With GGA-PBEsol, we obtain for a (100) slab of GaMoO4F (P4/nmm, no. 129) (film thickness 6.8 Å) an electron affinity of 4.8 eV. With HSEsol, we obtain for a freestanding sheet of BaSeS (Cmcm, no. 63) (3L) an electron affinity of 3.2 eV. Calculations on a sheet of WMoS2Se2 (Pmc21) (1 layer) with LDA yield an electron affinity of 4.2 eV. With r²SCAN, we obtain for Vac_Bi× in a sheet of BiSeBr (bismuth selenobromide) (supercell size: 36 atoms) (remark: doubtful) an electron affinity of 6.5 eV. Calculations on a freestanding sheet of NaCN4H3O (Pmma, no. 51) (2L) with MS1 yield an electron affinity of 1.6 eV. Calculations on a freestanding sheet of orthorhombic tin selenide (Pnma, no. 62) (2L) with LDA yield an electron affinity of 3.9 eV. Measurements on SnSe (orthorhombic (GeS-type, Pnma)) find an electron affinity of 4.03 eV ((100) face, photoemission plus optical absorption). Calculations on the (001) surface of CaSnF6 (Fm-3m) (4.2 Å film) with r²SCAN yield an electron affinity of 3.0 eV. With HSE, we obtain for the (100) surface of Cs2CuBrCl6 (I4/mmm) (11.2 Å film) an electron affinity of 5.9 eV.